Calculated properties

When unstrained CsCl (Pm-3m) is measured, the band gap is 8.1 eV. GW (G0W0 from PBE) predicts that B2 caesium chloride (+1% biaxial strain in the (001) plane) has a calculated Eg of 7.38 eV.
LDA gives SnSi11 (space group Cm) (remark: doubtful: the gap is so narrow that the bands may be crossed or inverted) a calculated Eg of 0.02 eV.
LAK gives YInGaP3 (space group C2/m) a calculated Eg of 0.00 eV.
PBE gives Mg3BiPAs2 (space group P-6m2) (at 1.5 GPa) a calculated Eg of 0.00 eV.
HSE06@PBE predicts that In5AlSb6 (space group P-4m2) (at 6 GPa) has a calculated Eg of 1.19 eV.
LDA predicts that As2Pd (space group I4/mmm) has a calculated Eg of 0.00 eV.
HSE06 gives ordered InSe0.75S0.25 (space group P3m1) (P3m1 order with 0% unlike pairs) a calculated Eg of 1.15 eV.
HSE06+D3(BJ) predicts that InAlAsSb (space group Pmm2) (on the lattice of GaAlAsSb) has a calculated Eg of 1.27 eV.
RPBE gives Mn2SSe (space group C222) (+2.25% shear strain between [001] and [100]) a calculated Eg of 1.39 eV.
When SnO2 (P42/mnm) is measured, the optical gap is 3.63 eV (powder, diffuse reflectance). LDA predicts that rutile SnO2 (space group P42/mnm) has a calculated Eg of 1.13 eV.
PBEsol predicts that Ni2GaBi (space group Pmc21) has a calculated Eg of 0.00 eV.
HSE06@PBE gives disilicon hexaiodide (space group C2/m) a calculated Eg of 3.58 eV.